Simulation summary

[optB88-vdW] Co3NiSi4 [R3, no. 146], neutral silicon vacancy defect (Vac_Si) (next to 6 Co, 1 Ni and 6 Si), 32-atom cell, μ_i = μ_i(pure element) (remark: doubtful: it includes the strain energy of another functional's geometry): formation enthalpy = 0.85 eV
[DFT-PBE] AgAl6 [R-3, no. 148], cadmium-for-silver substitution (Cd_Ag), 1/4 substitution: N(E) within ~0.4 eV of E_F = 0.385 states/eV per atom
[LDA+SOC] Ru2Pt [Immm, no. 71]: N(E) within ~0.2 eV of E_F = 0.868 states/eV per atom, Fermi-surface average of v_F = 4.410 10⁵ m/s
[DFT-PBE] CrSe2, sheet: magnetization M = 0.72 μB per atom
[DFT (LDA)] InGaSeTe [R3m, no. 160]: mean atomic volume = 28.7 Å3/atom
[MACE-MPA-0 (machine-learned potential)] NbMnGe4 [C2/m, no. 12]: lowest q = 0 optical phonon frequency ν_opt (minus sign if imaginary) = 91.25 cm⁻¹
[DFT-PBE] HfZrSi2O8 [I-4m2]: calculated maximum gap around the Fermi energy = 4.679 eV, calculated E_LUMO − E_HOMO = 4.679 eV
[RPBE] VW2Si6(001) surface [Fmmm, no. 69], 13.6 Å thick film (remark: doubtful: it includes the strain energy of another functional's geometry): surface energy per unit area = 2.15 J/m²
[PET-OMat-S (machine-learned potential)] Ni3In2Bi2(001) surface [C2/m, no. 12], 15.4 Å thick film: surface energy per unit area = 0.68 J/m²
[r2SCAN+D3(BJ)] W2MoS5Se [Cm, no. 8], free-standing 2D crystal, number of layers: 1 (remark: doubtful): E_vac − E_VBM = 6.03 eV
[DFT (LDA)] ε-InSe [P-6m2], sheet, 1 layer: E_vac − E_CBM = 4.75 eV [measured: InSe (layered, R3m): electron affinity = 4.45 eV (few layers)]
[DFT-PBE] MoCrAl(110) surface [I4mm, no. 107], 10.8 Å thick film (remark: doubtful): work function = 4.89 eV
[PBE+D3(BJ)] HfTiS4 [P2/m, no. 10], free-standing 2D crystal, 2-layer: E_vac − E_CBM = 5.71 eV
[DFT-PBE] SnSiGe2 [C2/m]: ΔH_f = 0.07 eV/atom
[DFT-PBE] Ga2Al2N3As [P3m1, no. 156], neutral antisite gallium on the arsenic sublattice (Ga_As), 32-atom cell, μ_i = μ_i(pure element): formation enthalpy = -0.57 eV
[PBE+D3(BJ)] HfZrMo2S8 [Pm] (remark: doubtful): N(E) within ~0.4 eV of E_F = 0.187 states/eV per atom
[DFT-r2SCAN] In4P3As(010) surface [Cm, no. 8], 6.3 Å thick film: surface energy per unit area = 0.65 J/m²
[DFT-PBE] PbSe [Cmcm], sheet, 4 layers: calculated bandgap = 0.94 eV [measured: bulk PbSe (Fm-3m): band gap = 0.28 eV (300 K)]
[DFT-PBEsol] IrCo6(10-11) surface [R-3, no. 148], 12.5 Å thick film: work function = 4.47 eV
[DFT-r2SCAN] Cd6SSe5 [R3, no. 146], magnesium-for-cadmium substitution (Mg_Cd) (site 3 of 4), 1/12 substitution: a = 7.447 Å, cell length c = 21.02 Å, average of the 4 shortest interatomic distances from the doping site = 2.575 Å, atomic volume change ΔΩ/Ω_0 = -0.760 %
[DFT-PBEsol] B3NP2(100) surface [Imm2, no. 44], 4.5 Å thick film: surface energy per unit area = 1.65 J/m²
[DFT-HSE06] beta-Cu2HgI4(101) surface [I-42m, no. 121], 11.1 Å thick film: calculated minimum direct band gap = 2.047 eV [measured: Cu2HgI4 (I-42m): band gap = 1.96 eV (film, optical measurement)]
[DFT-HSE06] orthorhombic tridymite (SiO2) [C2221, no. 20], (110) surface plane, 4.4 Å thick film: E_vac − E_CBM = 2.38 eV [measured: SiO2 (phase not stated): electron affinity = 0.9 eV]
[DFT-r2SCAN] NiH [Fm-3m], (110) surface, 3.9 Å film: work function = 4.36 eV
[DFT-PBE] CoNiSi4 [R-3m], neutral Ni-on-Si antisite (10-fold site), 24-atom cell, from the pure elements (remark: doubtful: it includes the strain energy of another functional's geometry): formation enthalpy = 0.88 eV
[DFT-PBE] A15 Nb3Ga [Pm-3n], Sn substituting for Ga, 1 in 8: N(E) within ~0.4 eV of E_F = 1.260 states/eV per atom
[PW91] Si3As4 [P-43m], S substituting for As, 1 in 16: calculated E_LUMO − E_HOMO = 0.000 eV
[DFT-PBE] NbMo2SnS8 [P-6m2, no. 187], neutral molybdenum vacancy defect (Vac_Mo), 36-atom cell, μ_i = μ_i(pure element) (remark: doubtful: it includes the strain energy of another functional's geometry): formation enthalpy = 6.04 eV
[DFT-PBE] CrB-type SrSi: a = 4.820 Å, lattice constant b = 11.39 Å, cell length c = 4.048 Å, volumetric mass density = 3.460 g/cm^3, nearest-neighbor distance averaged over all atoms = 2.877 Å, minimum interatomic distance = 2.492 Å [measured: a = 4.83, b = 11.33, c = 4.04 Å (diffraction, on the paper's own axes), density = 3.47 g/cm³ (CrB type (CaSi isotype), single crystal, X-ray density)]
[BLYP] Hf2Pd [I4/mmm]: N(E) within ~0.2 eV of E_F = 0.625 states/eV per atom, Fermi-surface average of v_F = 4.666 10⁵ m/s
[DFT-r2SCAN] YSc5N6 [C2/m, no. 12]: calculated bandgap = 0.28 eV
[DFT-PBE] GeSi5 [P3m1], (11-20) surface, 7.8 Å film, hydrogen-capped: E_vac − E_VBM = 4.73 eV